compound & space group & functional & result & experiment \\
\hline
barium monoferrite (BaFe2O4) & Cmc21 & r2SCAN+U & average linear CTE at 100 K 6.0 ppm/K; average linear CTE at 200 K 8.3 ppm/K; average linear CTE at 300 K 9.4 ppm/K; average linear CTE at 400 K 10.1 ppm/K; average linear CTE at 500 K 10.4 ppm/K; average linear CTE at 700 K 10.7 ppm/K & - \\
Gd3ScO6 & R-3 & r2SCAN & average linear CTE at 100 K 2.4 ppm/K; average linear CTE at 200 K 5.4 ppm/K; average linear CTE at 300 K 6.8 ppm/K; average linear CTE at 400 K 7.4 ppm/K; average linear CTE at 500 K 7.8 ppm/K; average linear CTE at 700 K 8.1 ppm/K & - \\
In7AlAs8 & F-43m & r2SCAN+rVV10 & average linear CTE at 100 K 2.0 ppm/K; average linear CTE at 200 K 4.3 ppm/K; average linear CTE at 300 K 5.0 ppm/K; average linear CTE at 400 K 5.3 ppm/K; average linear CTE at 500 K 5.4 ppm/K; average linear CTE at 700 K 5.5 ppm/K & - \\
α-strontium metasilicate & C2/c & r2SCAN & average linear CTE at 1000 K 12.1 ppm/K; average linear CTE at 1300 K 12.2 ppm/K & - \\
La2Zn6Ge3 & P-62m & r2SCAN & average linear CTE at 100 K 12.9 ppm/K; average linear CTE at 200 K 15.9 ppm/K; average linear CTE at 300 K 16.6 ppm/K; average linear CTE at 400 K 16.9 ppm/K; average linear CTE at 500 K 17.0 ppm/K; average linear CTE at 700 K 17.1 ppm/K & - \\
W7Mo & Im-3m & r2SCAN & average linear CTE at 100 K 2.8 ppm/K; average linear CTE at 200 K 4.0 ppm/K; average linear CTE at 300 K 4.3 ppm/K; average linear CTE at 400 K 4.5 ppm/K; average linear CTE at 500 K 4.5 ppm/K; average linear CTE at 700 K 4.6 ppm/K & - \\
Na2PtH4 & I4/mmm & r2SCAN & average linear CTE at 100 K 24.0 ppm/K; average linear CTE at 200 K 35.0 ppm/K; average linear CTE at 300 K 41.0 ppm/K; average linear CTE at 400 K 44.0 ppm/K & - \\
Mg3Ti2Al18 & Fd-3m & r2SCAN & average linear CTE at 1000 K 16.4 ppm/K & - \\
Cu2GaAlS4 & I-4 & r2SCAN & average linear CTE at 100 K 3.9 ppm/K; average linear CTE at 200 K 7.5 ppm/K; average linear CTE at 300 K 8.9 ppm/K; average linear CTE at 400 K 9.5 ppm/K; average linear CTE at 500 K 9.8 ppm/K; average linear CTE at 700 K 10.0 ppm/K & - \\
LaRu2Ge2 & I4/mmm & r2SCAN & average linear CTE at 100 K 5.8 ppm/K; average linear CTE at 200 K 7.7 ppm/K; average linear CTE at 300 K 8.3 ppm/K; average linear CTE at 400 K 8.5 ppm/K; average linear CTE at 500 K 8.6 ppm/K; average linear CTE at 700 K 8.7 ppm/K & - \\
calcium iridate (CaIrO3) & Cmcm & r2SCAN & average linear CTE at 100 K 3.3 ppm/K; average linear CTE at 200 K 6.4 ppm/K; average linear CTE at 300 K 8.0 ppm/K; average linear CTE at 400 K 8.8 ppm/K; average linear CTE at 500 K 9.2 ppm/K; average linear CTE at 700 K 9.6 ppm/K & - \\
In4Sb3As & P-43m & r2SCAN+rVV10 & average linear CTE at 100 K 2.8 ppm/K; average linear CTE at 200 K 4.8 ppm/K; average linear CTE at 300 K 5.3 ppm/K; average linear CTE at 400 K 5.5 ppm/K; average linear CTE at 500 K 5.6 ppm/K; average linear CTE at 700 K 5.6 ppm/K & - \\
Ge3Si & P-4m2 & r2SCAN & average linear CTE at 100 K 1.8 ppm/K; average linear CTE at 200 K 4.4 ppm/K; average linear CTE at 300 K 5.4 ppm/K; average linear CTE at 400 K 5.8 ppm/K; average linear CTE at 500 K 6.0 ppm/K; average linear CTE at 700 K 6.2 ppm/K & - \\
Cu6Sn5 & C2/c & r2SCAN & average linear CTE at 100 K 14.1 ppm/K; average linear CTE at 200 K 17.4 ppm/K; average linear CTE at 300 K 18.1 ppm/K; average linear CTE at 400 K 18.4 ppm/K; average linear CTE at 500 K 18.6 ppm/K; average linear CTE at 700 K 18.7 ppm/K & linear thermal expansion coefficient 16.3 10⁻⁶/K (η, monoclinic, 298 to 333 K) \\
diamond cubic elemental silicon & - & r2SCAN & average linear CTE at 100 K -0.2 ppm/K; average linear CTE at 200 K 1.6 ppm/K; average linear CTE at 300 K 2.9 ppm/K; average linear CTE at 400 K 3.5 ppm/K; average linear CTE at 500 K 3.8 ppm/K; average linear CTE at 700 K 4.1 ppm/K & linear thermal expansion coefficient 2.6 10⁻⁶/K (300 K) \\
MgCdGe2P4 & I-4 & r2SCAN & average linear CTE at 100 K 1.2 ppm/K; average linear CTE at 200 K 4.1 ppm/K; average linear CTE at 300 K 5.3 ppm/K; average linear CTE at 400 K 5.8 ppm/K; average linear CTE at 500 K 6.1 ppm/K; average linear CTE at 700 K 6.3 ppm/K & - \\